Computed values

copper iron bromide Cu2FeBr4 (I-42m) / LDA / net spin moment 0.00 Bohr magnetons per atom
MnReRh4Al6 (I4/mmm) / HSE06 / net spin moment 0.30 Bohr magnetons per atom
sodium rhodium fluoride NaRhF6 (R-3) / rMS-RPBEl (remark: doubtful: it relaxed to a cell whose proportions differ from the given one's by over 8%) / net spin moment 0.25 Bohr magnetons per atom
L12 PtMn3 (Pm-3m), uniaxially strained by +1.2% along [110] / PBEsol (remark: doubtful) / net spin moment 0.28 Bohr magnetons per atom
Fe2Pd2Al (R-3m), on the lattice of Fe2Co2Al / PBEsol+SOC / net spin moment 0.99 Bohr magnetons per atom
intermetallic YCo4Ga (F-43m), uniaxially strained by -3% along [001] / LDA+SOC / net spin moment 0.65 Bohr magnetons per atom; vs expt.: unstrained YCo4Ga (alloy, P6/mmm): saturation moment per atom = 0.7167 μB (4 K, magnetisation to 9 T)
intermetallic CoPt8 (I4/mmm), (001) biaxial strain, ε = -0.75% / PBEsol / net spin moment 0.43 Bohr magnetons per atom
NiNa2Sr2O2Se2 (I4/mmm) / PBEsol / net spin moment 0.10 Bohr magnetons per atom